DFT results

PBEsol gives the (11-20) surface of NaInS2 (space group R-3m) (7.6 Å film) an E_vac − E_VBM of 5.7 eV.

PBEsol predicts that the (100) surface of WMoSi4 (space group C2/m) (7.8 Å film) has a DOS within ~0.2 eV of E_F of 0.519 states/eV per atom.

PBE+D3(BJ) gives Ga1 In3 Se2 Te2 (space group Cm) an average spacing between adjacent layers of 8.550 angstrom.

r²SCAN predicts that CaIrS3 (space group Cmcm) (remark: doubtful) has a DOS within ~0.4 eV of E_F of 0.595 states/eV per atom.

MACE-MPA-0+D3(BJ) (machine-learned potential) gives ZrO2 (space group P42/nmc) a V/N of 12 Å3/atom. In experiments on ZrO2 (P42/nmc), the volume is 11.13 Å³/atom (diffraction).

rev-vdW-DF2 gives a neutral Te vacancy (next to 3 Nb) in NbWS2Te2 (space group P3m1) (24-atom cell) (remark: doubtful) a DOS within ~0.4 eV of E_F of 0.279 states/eV per atom.

PBE predicts that the (001) surface of BaSi (space group Cmcm) (10.2 Å film) has a DOS within ~0.2 eV of E_F of 0.682 states/eV per atom.

r²SCAN gives C_B in B2 Si1 V5 (space group Fmmm) (site fraction 1/8) a DOS within ~0.4 eV of E_F of 0.390 states/eV per atom.

rVV10 gives Mg4SnGeSi2N8 (space group P1) a hole effective mass (harmonic mean over directions) of 1.732 mₑ.

optB88-vdW predicts that Cl_S in S1 Sb2 Te2 (space group R3m) (site fraction 1/7) has a calculated width of the largest electronic gap close to E_F of 0.349 eV and a calculated energy separation between the highest filled and lowest empty states of 0.000 eV.

PBE predicts that the (110) surface of chalcopyrite MgSiN2 (space group I-42d) (8.1 Å film) has an E_vac − E_VBM of 5.3 eV.

r²SCAN predicts that the (11-20) face of Ge3 Si1 (space group R3m) (H-capped slab of thickness 9.9 Å) has a slab thickness between the outermost non-H nuclei of 7.938 angstrom and a d_min (non-H atoms only) of 2.384 angstrom.

PBEsol gives Pd1 Sc1 Zn1 (space group Cmcm) a DOS within ~0.2 eV of E_F of 0.593 states/eV per atom.

PBE+D3(BJ) gives a 2D sheet of Pt1 S8 Sn1 Zr2 (space group C2/m) (thickness of 2 layers) (remark: doubtful) an electron effective mass m* of 0.56 mₑ.

LDA predicts that the (10-10) face of Ga1 N1 (d_slab = 11.2 Å) has an E_vac − E_CBM of 4.6 eV. Measurements on it find an electron affinity of 4.06 eV ((10-10) face, scanning tunnelling spectroscopy in vacuum).

LDA predicts that the (11-20) face of Ga1 Mg1 O4 Sc1 (space group R3m) (d_slab = 8.2 Å) (remark: doubtful: the cells may differ in a second way, such as a distortion that only some of them made, so their differences needn't come from the stated change) has an E_vac − E_VBM of 6.0 eV.

MACE-MPA-0 (machine-learned potential) gives neutral V_Br in PbFCl-type CaFBr (space group P4/nmm) (24 atoms per supercell, pure elements as reference) (remark: doubtful: it relaxed to a cell whose proportions differ from the given one's by over 8%) a defect formation energy of 3.5 eV.

MS2 predicts that stannite-type Cu₂HgGeS₄ has a calculated width of the largest electronic gap close to E_F of 0.212 eV and a calculated energy separation between the highest filled and lowest empty states of 0.212 eV. In the lab, Cu2HgGeS4 (high-temperature orthorhombic, Pmn21) shows a band gap of 1.6 eV.

r²SCAN gives Mo5 W2 (space group C2/m) a DOS within ~0.2 eV of E_F of 0.524 states/eV per atom.

PBEsol predicts that the (11-20) face of Cl1 Lu1 P1 Y1 (space group R3m) (d_slab = 7.8 Å) has a DOS within ~0.2 eV of E_F of 0.516 states/eV per atom.

PET-OMAD-S (machine-learned potential) predicts that WC-type TaC has a V/N of 11 Å3/atom. Experiment gives TaC (Fm-3m) a volume of 11.04 Å³/atom (diffraction).

PBEsol predicts that Co1 Ni3 Si8 (space group Cmmm) has an a of 7.577 angstrom, a lattice parameter b of 10.70 angstrom and a c-axis lattice parameter of 3.787 angstrom.

HSE06@PBE gives the (100) surface of SnSiO4 (space group P-421m) (6.8 Å film) a calculated electronic band gap of 3.7 eV.

WC gives the (0 0 1) face of rocksalt SnTe (d_slab = 12.6 Å) (remark: doubtful: it includes the strain energy of another functional's geometry) a surface energy σ of 0.2 J/m².

PBEsol gives the (110) surface of B2 HfCo (space group Pm-3m) (4.4 Å film) a work function Φ of 3.9 eV.

r²SCAN predicts that Al3 Ga2 N6 Sc1 (space group Cm) has a one-third of the trace of the high-frequency dielectric tensor of 5.076 and a zero-frequency electronic refractive index (directional average) of 2.253.

PBE predicts that neutral As_Ta (next to 2 As and 4 P) in As1 P1 Ta2 (space group Imm2) (36-atom supercell) has a DOS within ~0.4 eV of E_F of 0.293 states/eV per atom.

GLLB-SC gives S3 Se1 W2 (space group P2/m) a hole effective mass (harmonic mean over directions) of 0.711 mₑ.

PET-OMat-S (machine-learned potential) gives Fe (space group Fm-3m) a V/N of 10 Å3/atom. In experiments on it, the volume is 11.58 Å³/atom (diffraction).

HSE06@PBE gives a neutral S vacancy in a sheet of WS2 (36-atom cell) a calculated width of the largest electronic gap close to E_F of 1.873 eV and a calculated energy separation between the highest filled and lowest empty states of 1.873 eV.

HSE06 predicts that the (1 1 0) face of Si (H-capped slab of thickness 9.7 Å) has a calculated lowest direct bandgap of 1.747 eV. As measured, bulk Si (diamond, Fd-3m) has a smallest direct gap of 3.45 eV (single crystal, onset of direct transitions).

Stillinger-Weber (force field) gives Cd2 S1 Se1 (space group Pmn2₁) a V/N of 26 Å3/atom.